Simulation summary

Crystal & Symmetry & Case & Method & Remark & Result & lab value \\
\hline
Ga1 K1 O4 Ti1 & No. 82 & - & DFT (r2SCAN) & - & K$_0$ 39 GPa & - \\
Ni3Ga3Ge4 & Im-3m & - & DFT (r2SCAN) & - & density 7.54 g cm⁻³; formation energy with respect to competing phases 130 meV per atom; atomisation energy per atom 3.92 eV/atom; electronic DOS g(E$_F$) 0.29 per eV per atom & - \\
Fe1 Ni1 P1 & No. 62 & (001) facet & DFT (r2SCAN) & - & surface energy σ 1.63 J/m^2 & - \\
Cu5 Pt4 Zn1 & No. 83 & - & DFT (r2SCAN) & - & modulus of rigidity 59 GPa; elastic modulus 162 GPa & - \\
B2 Ni1 Sc1 & No. 63 & (131) facet, nonmagnetic calculation & DFT (r2SCAN) & - & surface energy σ 2.22 J/m^2 & - \\
Al2 Li1 Rh1 & No. 67 & (001) facet & DFT (PBEsol) & - & workfunction 2.83 eV & - \\
Cs2 F24 K6 Rb6 Si4 Te3 & No. 166 & - & DFT (r2SCAN) & - & modulus of rigidity 8 GPa; elastic modulus 21 GPa & - \\
Mn1 Ni1 & No. 141 & - & DFT (r2SCAN) & - & average volume per atom 11.9 Å^3/atom & Mn1 Ni1 (P4/mmm): volume = 11.89 Å³/atom (diffraction) \\
Lu1 O4 Pa1 & No. 141 & - & hybrid DFT (HSE06) & - & magnetization M 0.00 μ_B/atom & - \\
Co3 Zr1 & No. 63 & - & DFT (r2SCAN) & - & density 8.14 g cm⁻³; formation energy with respect to competing phases 117 meV per atom; atomisation energy per atom 5.06 eV/atom; electronic DOS g(E$_F$) 0.81 per eV per atom & - \\
Ag3 Mo2 O8 & No. 166 & - & DFT (r2SCAN) & the magnetic order is undecided & maximum atomic magnetic moment μ$_{max}$ 0.17 μ_B; J$_s$ 0.06 T; magnitude of the spin polarisation of the Fermi-level density of states 65 %; min(E$_{non}$-FM) − E$_{FM}$ 1 meV per magnetic atom & - \\
As1 Ba2 Cu1 S3 Sr2 & No. 194 & - & DFT (r2SCAN) & - & density 4.50 g cm⁻³; formation energy with respect to competing phases 20 meV per atom; atomisation energy per atom 4.51 eV/atom & - \\
LiGaS2 & I-42d & - & r²SCAN+rVV10 & - & K$_0$ 50 GPa & - \\
N3 Y1 Zr2 & No. 164 & - & DFT (r2SCAN) & - & modulus of rigidity 157 GPa; elastic modulus 385 GPa & - \\
HfAu & P4/nmm & - & DFT (PBEsol) & - & density 16.55 g cm⁻³; formation energy with respect to competing phases -19 meV per atom; electronic DOS g(E$_F$) 0.51 per eV per atom & - \\
Hf3 N6 Y2 & No. 12 & - & DFT (r2SCAN) & - & density 8.73 g cm⁻³; atomisation energy per atom 6.99 eV/atom & - \\